Formula & Symmetry & System & lab value & Functional & Result \\
\hline
Ni3Sb & P63/mmc & - & - & HSE06 & electronic DOS in a window of about ±0.2 eV centered on the Fermi energy 0.506 states/eV per atom \\
CuInSeS & Cc & ordered, space group P1, 67% unlike pairs & CuInSeS (I-42d): band gap = 1.25 eV (powder, diffuse reflectance) & GW (G₀W₀@r²SCAN) & theoretical band gap 0.33 eV \\